crystal; space group; system; measured; theory; remark; result
α-divanadium pentoxide; -; -; smallest direct gap = 2.3 eV (powder, diffuse reflectance); vdW-DF-cx; -; calculated smallest direct band-gap energy E_g,dir 2.05 eV
NdPt2; Fd-3m; -; formation enthalpy = -293.8 kJ/mol (powder, direct synthesis calorimetry); optB88-vdW; -; E_form -1.09 eV atom⁻¹
DyAs; Fm-3m; -; formation enthalpy = -78.1 kcal/mol, or -1.69 eV/atom (NaCl structure); DFT-PBE; -; E_form -1.54 eV atom⁻¹
gadolinium orthoaluminate perovskite; -; -; shear modulus = 120 GPa (perovskite, isotropic aggregate); r²SCAN+rVV10; -; "aggregate shear modulus 125 GPa; isotropic Young's modulus 313 GPa; ν_iso 0.249; C11 313 GPa; C12 125 GPa; C13 126 GPa"
Heusler Ni2VSn; -; -; -; vdW-DF3-opt2; in its own antiferromagnetic order; net magnetization 0.00 μ_B/atom
zircon-type terbium orthovanadate; -; -; volume = 13.44 Å³/atom (diffraction); BEEF-vdW; -; cell volume per atom 13.9 Å^3/atom
monazite europium orthophosphate; -; -; formation enthalpy = -1870 kJ/mol (powder, 298 K, oxide melt solution calorimetry); revPBE; -; E_form -2.52 eV atom⁻¹
AlVTe2O8; P21/c; -; -; DFT-r2SCAN; -; E_form -1.99 eV atom⁻¹
Heusler Ni2TiIn; -; -; a = 6.098 Å (X-ray diffraction); DFT-r2SCAN; -; lattice parameter a 6.076 Å
double perovskite cesium sodium iron chloride; Fm-3m; -; -; DFT-HSE06; -; E_form -1.75 eV atom⁻¹
Fe3Al2Si3O12 garnet; -; -; volume = 9.54 Å³/atom (100 K, diffraction); optB86b-vdW; -; cell volume per atom 9.6 Å^3/atom
rock-salt vanadium(II) oxide; Fm-3m; on the r2SCAN+U structure; -; HLE17; -; calculated band gap 1.79 eV
NaYbP2S6; P-1; -; -; r²SCANh; -; calculated smallest direct band-gap energy E_g,dir 0.66 eV
copper indium ditelluride; I-42d; -; -; BLYP; -; "C33 49.5 GPa; C44 24.2 GPa; C66 24.7 GPa"
Li2WO3(TeO3); P21/c; -; -; DFT-PBEsol; -; E_form -1.92 eV atom⁻¹
cubic perovskite caesium calcium chloride; -; -; -; r²SCAN+D4; -; cell volume per atom 31.4 Å^3/atom
Ce7Ni3; P63mc; -; -; r²SCAN+D4; in its own antiferromagnetic order; net magnetization 0.00 μ_B/atom
thallium monochloride; Pm-3m; on the r2SCAN+rVV10 structure; band gap = 3.22 eV (indirect); G0W0@r²SCAN; -; calculated band gap 3.64 eV
rock-salt CaSe; Fm-3m; -; -; DFT-r2SCAN; -; "C33 116 GPa; C44 29.8 GPa; C66 29.8 GPa"
Be2(BO3)(OH); Pbca; -; -; DFT-HSE06; -; calculated smallest direct band-gap energy E_g,dir 7.72 eV
tetragonal scheelite bismuth vanadium tetraoxide; -; -; BiVO4 (C2/c): static permittivity = 68 (polycrystal, microwave measurement at 5 GHz); PBE+D3; -; static ε_r 55.9
Na3VB6O13; P212121; -; volume = 10.77 Å³/atom (273 K, diffraction); optB86b-vdW; -; cell volume per atom 10.6 Å^3/atom
TaPt3; P21/m; -; volume = 15.35 Å³/atom (diffraction); vdW-DF3-opt2; -; cell volume per atom 15.6 Å^3/atom
copper iron diselenide; P-42m; -; -; revTPSS; -; E_form -0.20 eV atom⁻¹
BaSm2CuO5; Pnma; -; -; revPBE; "in its own antiferromagnetic order; 4f moments left out"; net magnetization 0.00 μ_B/atom
PdCrO2; R-3m; -; -; r²SCAN+D3; -; "aggregate shear modulus 72.4 GPa; isotropic Young's modulus 193 GPa; ν_iso 0.334; C11 260 GPa; C12 109 GPa; C13 143 GPa"
rock-salt HfC; Fm-3m; -; shear modulus = 179 GPa (rock salt), Young's modulus = 414 GPa, Poisson's ratio = 0.18 (cubic), C11 = 500 GPa (B1 NaCl, 298 K), C12 = 114 GPa (B1 NaCl, 298 K); rev-vdW-DF2; -; "aggregate shear modulus 187 GPa; isotropic Young's modulus 449 GPa; ν_iso 0.198; C11 534 GPa; C12 105 GPa; C13 105 GPa"
kagome Fe3Sn2; R-3m; -; -; BLYP; -; "longitudinal sound speed c_l 4.25 km s⁻¹; transverse elastic wave velocity 2.35 km s⁻¹; Θ_D 301 K"
monoclinic copper monoxide; C2/c; -; highest zone-centre phonon = 625 cm⁻¹ (monoclinic (tenorite), powder, 300 K, Raman spectroscopy); DFT-PBEsol; without LO-TO splitting; maximum zone-center phonon frequency (no LO-TO splitting) 541 cm^-1
TlAgSe2; P-31m; -; -; BEEF-vdW; -; net magnetization 0.00 μ_B/atom
rutile FeF2; P42/mnm; -; C33 = 173.2 GPa (298 K); B3LYP; -; "C33 163 GPa; C44 34.9 GPa; C66 76.0 GPa"
YbIn3; Pm-3m; -; volume = 24.60 Å³/atom (diffraction); r²SCAN+rVV10; -; cell volume per atom 23.9 Å^3/atom